Computed values

When CsAg₂F₃ (space group Immm, no. 71) is calculated with HSE06 hybrid DFT (remark: without LO-TO splitting), the top zone-centre optical mode is 290 cm^-1.

We ran DFT (PBEsol) on KMg₂Cd₂As₃ (space group R3̄m, no. 166) (remark: without LO-TO splitting) and found that its top zone-centre optical mode is 331 cm^-1.

Measurements on SrWO4 (I41/a) find a highest zone-centre phonon of 921 cm⁻¹ (room-temperature Raman scattering). We ran PET-OMAD-S (machine-learned potential) on SrWO₄ (space group P2/c, no. 13) (remark: without LO-TO splitting) and found that its top zone-centre optical mode is 881 cm^-1.

When Si₂CN₄ (space group Aea2, no. 41) (-2.4% uniaxial strain along [100]) is calculated with PET-MAD-S 1.6 (machine-learned potential) (remark: without LO-TO splitting), the top zone-centre optical mode is 2269 cm^-1.

We ran PET-OMat-S (machine-learned potential) on delta-AuSn (space group P63/mmc) (+1% uniaxial strain along [11-20]) (remark: without LO-TO splitting) and found that its top zone-centre optical mode is 154 cm^-1.

When Nb₆C₂ON₃ (space group Cm, no. 8) (-2.4% biaxial strain in the (001) plane) is calculated with DFT (PBEsol) (remark: without LO-TO splitting), the top zone-centre optical mode is 762 cm^-1.

When Mg₂ZnNi (space group P4/mmm, no. 123) is calculated with PET-OMat-S (machine-learned potential) (remark: without LO-TO splitting), the top zone-centre optical mode is 309 cm^-1.

When LaPtBiO₆ (space group P312, no. 149) is calculated with DFT (PBEsol) (remark: without LO-TO splitting), the top zone-centre optical mode is 641 cm^-1.

We ran MACE-MPA-0 (machine-learned potential) on Li₄Sr₃SnSiN₆ (space group Cm, no. 8) (remark: without LO-TO splitting) and found that its top zone-centre optical mode is 730 cm^-1.

We ran MACE-MPA-0 (machine-learned potential) on CsGaCdBr₆ (space group P312, no. 149) (on the lattice of CsScCdBr6) (remark: without LO-TO splitting) and found that its top zone-centre optical mode is 185 cm^-1.

Measurements on PbO2 (P42/mnm) find a highest zone-centre phonon of 653 cm⁻¹ (Raman). We ran GAM on α-PbO₂ (remark: without LO-TO splitting) and found that its top zone-centre optical mode is 547 cm^-1.

We ran HSE12 on BaSrCrTaO₆ (space group F4̄3m, no. 216) (at 4 GPa) (remark: not the ground state; without LO-TO splitting) and found that its top zone-centre optical mode is 885 cm^-1.

When Si₃C (space group P3̄m1, no. 164) (+3% uniaxial strain along [11-20]) is calculated with vdW-DF2 (remark: without LO-TO splitting), the top zone-centre optical mode is 699 cm^-1.

When VIrCo (space group P6₃/mmc, no. 194) (-1.5% biaxial strain in the (0001) plane) is calculated with r2SCAN meta-GGA (remark: without LO-TO splitting), the top zone-centre optical mode is 322 cm^-1.

We ran r2SCAN meta-GGA on Sb2SO6 (space group C2/c) (-0.75% biaxial strain in the (010) plane) (remark: without LO-TO splitting) and found that its top zone-centre optical mode is 1184 cm^-1.

We ran MACE-MPA-0 (machine-learned potential) on MgY₂ZrN₄ (space group I4̄2m, no. 121) (remark: without LO-TO splitting) and found that its top zone-centre optical mode is 631 cm^-1.

When HfSSe (space group P3m1, no. 156) is calculated with r²SCAN+D3(BJ) (remark: without LO-TO splitting), the top zone-centre optical mode is 324 cm^-1.

When In3Ga2P3Bi2 (space group R3m) is calculated with DFT (PBEsol) (remark: without LO-TO splitting), the top zone-centre optical mode is 371 cm^-1.

We ran MACE-MPA-0 (machine-learned potential) on KBa2TaO5 (space group Immm) (remark: without LO-TO splitting) and found that its top zone-centre optical mode is 634 cm^-1.

We ran SevenNet-0 (machine-learned potential) on Sr2NiP (space group Amm2) (remark: without LO-TO splitting) and found that its top zone-centre optical mode is 262 cm^-1.

We ran CHGNet 0.3.0 (machine-learned potential) on VCu (space group P4/nmm, no. 129) (at 16 GPa) (remark: without LO-TO splitting) and found that its top zone-centre optical mode is 308 cm^-1.

We ran PET-OMAD-S (machine-learned potential) on WRuN (space group P2/m, no. 10) (remark: without LO-TO splitting) and found that its top zone-centre optical mode is 669 cm^-1.

We ran HSE06 hybrid DFT on BaCa₄Cd (space group P4/mmm, no. 123) (+3% biaxial strain in the (001) plane) (remark: without LO-TO splitting) and found that its top zone-centre optical mode is 169 cm^-1.

We ran DFT (PBEsol) on Be₂SeTe (space group I4̄2d, no. 122) (remark: without LO-TO splitting) and found that its top zone-centre optical mode is 571 cm^-1.